DFT results

We ran r²SCAN+rVV10 on Cs2Ca6Au2PbSb3 (P4mm, tetragonal) and found that its heat of formation is -0.92 eV per atom.

When MgB2 (P6/mmm) is measured, the formation enthalpy is -55.66 kJ/mol, or -0.1923 eV/atom (calorimetry). When hexagonal magnesium diboride is calculated with revTPSS, the heat of formation is -0.15 eV per atom.

When the (0001) face of AgSc(CO3)2 (P6_3/m, hexagonal) (differently terminated) is calculated with r²SCAN (remark: may be polar), the γ_surf is 0.85 J/m^2.

We ran HSEsol on MgAl2P2S (Pmn2_1, orthorhombic) and found that its net spin moment is 0.00 μ_B/atom.

We ran r²SCAN+rVV10 on Zr2Se (P4/nmm, tetragonal) and found that its computed E_gap is 0.00 eV.

We ran r²SCAN on the (010) face of FeAuB (Cmcm, orthorhombic) (slab: large) and found that its r²SCAN ΔE_ads(F) is 0.52 eV.

Measurements on YNiO3 (monoclinic perovskite, P21/c) find an ordered moment of 1.4 μB (for Ni, Ni2+ site of charge-disproportionated structure). We ran r²SCAN on orthorhombic yttrium nickelate and found that its maximum on-site magnetic moment is 0.94 μ_B, its magnetization is 0.22 T, its magnitude of the spin polarisation of the Fermi-level density of states is 100 % and its energetic preference for ferromagnetism over the lowest-lying alternative ordering is 43 meV per magnetic atom.

When WMnIr2 (P4/mmm, tetragonal) is calculated with r²SCAN, the crystal density is 17.92 g/cm^3, the atomization energy per atom is 6.74 eV per atom and the DOS(EF) is 0.554 per eV per atom.

When Ta4Se9 (Cm, monoclinic) (spin-unpolarized) is calculated with r²SCAN+D4, the volume is 26.4 Å^3/atom.

When La4Cu2O (I4/mmm, tetragonal) is calculated with r²SCAN+rVV10, the volume is 25.2 Å^3/atom.

We ran r²SCAN on Pd12Cu3Sn4 (P63/m) and found that its heat of formation is -0.38 eV per atom.

We ran G0W0 from r²SCAN (with r²SCAN's spin-orbit coupling added) on chalcopyrite BeSnAs2 and found that its computed lowest direct G₀W₀ quasiparticle gap including SOC is 1.61 eV and its computed G₀W₀+SOC gap difference Eg(direct) − Eg(fundamental) is 0.21 eV.

When Sc2ZnTe (Cmcm, orthorhombic) is calculated with r²SCAN, the crystal density is 5.21 g/cm^3, the ΔE vs. competing phases is 61 meV atom⁻¹, the atomization energy per atom is 3.76 eV per atom and the DOS(EF) is 0.67 per eV per atom.

When the (012) face of Zr2Sn (Pnma, orthorhombic) is calculated with r²SCAN, the vacuum work function is 3.93 eV.

As measured, CoGa (Pm-3m) has a volume of 11.92 Å³/atom (diffraction). We ran r²SCAN on B2 CoGa and found that its volume is 11.7 Å^3/atom.

We ran r²SCAN+rVV10 on the (001) face of Rb2CuVTe4 (Fddd, orthorhombic) and found that its γ_surf is 0.18 J/m^2.